Simulation summary

When orthorhombic Ti2NbGe6 (C222, No. 21) is calculated with LDA, the energy of formation is -0.48 eV/atom.

When monoclinic Pd4Au3Ag (C2/m, No. 12) (ε_biax = +3% in the (100) plane) is calculated with MACE-MPA-0 (machine-learned potential), the volume is 17.0 Å³/atom.

We ran HSE06@PBE on hexagonal Na2SrSnO4 (P-6m2, No. 187) ([0001] axis strained uniaxially by -0.8%) and found that its theoretical smallest direct gap is 2.419 eV.

We ran PBEsol on ZnLu2O4 (I4/mmm) and found that its mean electron mass is 0.33 m_e.

When triclinic Re2O4Cl5 (P1, No. 1) ((001) plane strained biaxially by +1.5%, remaining dimensions unchanged) is calculated with r²SCAN+rVV10, the mean distance to the nearest neighbour is 1.961 Å, the shortest distance from Cl to its first shell of neighbours is 2.197 Å and the longest distance from Cl to its first shell of neighbours is 2.304 Å.

When rhombohedral ordered Zr0.8Hf0.2O2 (R-3m, No. 166) (ε_biax = -1% in the (0001) plane) is calculated with HSEsol, the theoretical smallest direct gap is 5.364 eV.

When Zr3Tl (Pm-3n) is calculated with LDA, the lowest optical phonon at the zone centre (negative if imaginary) is 76.19 cm⁻¹.

We ran HSE06+D3(BJ) on a sheet of Ge5SiP6 and found that its theoretical smallest direct gap is 2.572 eV.

When orthorhombic Ga3PSb2 (Imm2, No. 44) (ε_biax = -2.4% in the (010) plane) is calculated with MACE-MPA-0 (machine-learned potential), the energy relative to the unstrained cell is 11.08 meV/atom and the mean in-plane stress, positive in tension is -2.874 GPa.

We ran LDA+U on tetragonal ordered SrHf0.5Zr0.5O3 (I4/m, No. 87) and found that its mean electron mass is 0.64 m_e.

When tetragonal Ba2SrSn3O9 (P4/mmm, No. 123) (ε_biax = +1.5% in the (001) plane) is calculated with HSE06@PBE, the theoretical band gap is 2.50 eV.

We ran PBE+D3(BJ) on MoCrO5S (Pm) (-0.5% biaxial strain in the (001) plane) and found that its lattice constant a is 4.271 Å, its lattice constant b is 6.164 Å, its lattice constant c is 5.576 Å, its density is 3.166 g/cm³, its mean distance to the nearest neighbour is 1.723 Å and its shortest distance from S to its first shell of neighbours is 1.998 Å.

When FePS3 (C2/m) is measured, the ordered moment is 4.52 μB (monoclinic layered, single crystal, for Fe, 2 K, single-crystal neutron diffraction). When monoclinic FePS3 (C2/m, No. 12) is calculated with rVV10, the largest spin moment on one atom is 3.299 μB.

Measurements on unstrained Rb2CrF6 (Fm-3m) find a volume of 17.20 Å³/atom (diffraction). We ran revTPSS on cubic Rb2CrF6 (Fm-3m, No. 225) (ε_biax = +3% in the (001) plane) and found that its volume is 18.4 Å³/atom.

We ran PBE on orthorhombic SrCo2O3 (Cmmm, No. 65) ((010) plane strained biaxially by +1.6%, remaining dimensions unchanged) and found that its net moment is 0.57 μB/atom.

When rhombohedral Pb2SnTiO6 (R3m, No. 160) (ε_biax = -1% in the (0001) plane) is calculated with HSE06, the theoretical band gap is 4.15 eV.